* La2Zr2O5Te2 (I4/mmm), neutral O vacancy (2-fold site), 33-atom cell: DD-RSH-CAM+SOC theoretical maximum bandgap in the neighbourhood of the Fermi energy 2.010 eV, theoretical energy separation between the highest filled and lowest empty states 2.010 eV
* ferroelectric LiNbO3 (R3c): HSE06 theoretical maximum bandgap in the neighbourhood of the Fermi energy 5.045 eV, theoretical energy separation between the highest filled and lowest empty states 5.045 eV [experiment: optical gap 3.94 eV (ferroelectric, congruent, UV-VIS absorption)]
* SrLa2S2F4 (I4/mmm), substitutional As impurity at the S site (As_S), 1 out of 8: HSE06 theoretical maximum bandgap in the neighbourhood of the Fermi energy 1.123 eV, theoretical energy separation between the highest filled and lowest empty states 1.123 eV, M_tot per cell 1 μ_B, maximum spin magnetic moment on a single atom 0.593 μ_B
* LaHBr2 (P6_3/mmc): HSE06+D3(BJ) theoretical maximum bandgap in the neighbourhood of the Fermi energy 4.939 eV, theoretical energy separation between the highest filled and lowest empty states 4.939 eV
* baddeleyite-type TaNO, substitutional Zn impurity at the Ta site (Zn_Ta), 1 out of 8: DD-PBE0 theoretical maximum bandgap in the neighbourhood of the Fermi energy 1.366 eV, theoretical energy separation between the highest filled and lowest empty states 1.366 eV, M_tot per cell 1 μ_B, maximum spin magnetic moment on a single atom 0.281 μ_B [experiment: undoped TaNO (P21/c): optical gap 2.4 eV (at an unstated temperature, by diffuse reflectance)]
* GaAlNSb (Cc): r2SCAN+D3(BJ)-ATM theoretical maximum bandgap in the neighbourhood of the Fermi energy 0.826 eV, theoretical energy separation between the highest filled and lowest empty states 0.826 eV
* CaGa2As2O7 (R32): HISS theoretical maximum bandgap in the neighbourhood of the Fermi energy 5.988 eV, theoretical energy separation between the highest filled and lowest empty states 5.988 eV, G_VRH 26.53 GPa, isotropic Young's modulus in the Voigt–Reuss–Hill (VRH) scheme 70.93 GPa, stiffness matrix element C11 149.7 GPa, stiffness matrix element C12 76.77 GPa
* Cd3Hg4STe6 (P1): HSE06 theoretical maximum bandgap in the neighbourhood of the Fermi energy 0.546 eV, theoretical energy separation between the highest filled and lowest empty states 0.546 eV
* Ga2AlBAs4 (P-42m), substitutional Be impurity at the Al site (Be_Al), 1 out of 8: SCAN+rVV10 theoretical maximum bandgap in the neighbourhood of the Fermi energy 0.725 eV, theoretical energy separation between the highest filled and lowest empty states 0.000 eV
* Fr3IrF6 (Fm-3m): HSE06 theoretical maximum bandgap in the neighbourhood of the Fermi energy 3.996 eV, theoretical energy separation between the highest filled and lowest empty states 3.996 eV
* chalcopyrite CuBSe2 (I-42d), substitutional Cd impurity at the Cu site (Cd_Cu), 1 out of 10: r2SCAN+rVV10 theoretical maximum bandgap in the neighbourhood of the Fermi energy 1.612 eV, theoretical energy separation between the highest filled and lowest empty states 0.000 eV
* silver dichromate (C2/m), substitutional Co impurity at the Ag site (Co_Ag), 1 out of 6: PBEsol (remark: doubtful) theoretical maximum bandgap in the neighbourhood of the Fermi energy 0.200 eV
* ZrS2Br2, substitutional Cl impurity at the Br site (Cl_Br) in a sheet, dopant: Cl, 6.25%: HISS theoretical maximum bandgap in the neighbourhood of the Fermi energy 2.917 eV, theoretical energy separation between the highest filled and lowest empty states 2.917 eV
* Re3Cl8F (Cm), two widely spaced dopants: HSE06 theoretical maximum bandgap in the neighbourhood of the Fermi energy 1.511 eV, theoretical energy separation between the highest filled and lowest empty states 1.511 eV
* Mg3ZnGe2O8 (R-3m), substitutional In impurity at the Ge site (In_Ge), 1 out of 4: B3PW91 theoretical maximum bandgap in the neighbourhood of the Fermi energy 3.012 eV, theoretical energy separation between the highest filled and lowest empty states 0.000 eV, M_tot per cell 1 μ_B, maximum spin magnetic moment on a single atom 0.222 μ_B
* La2CdZnAs2O2 (P-4m2), P substituting for O (site 1 of 2), 1 in 16: HSE06 (remark: doubtful: the run may have ended in a false, metastable or unconverged electronic or spin state) theoretical maximum bandgap in the neighbourhood of the Fermi energy 1.493 eV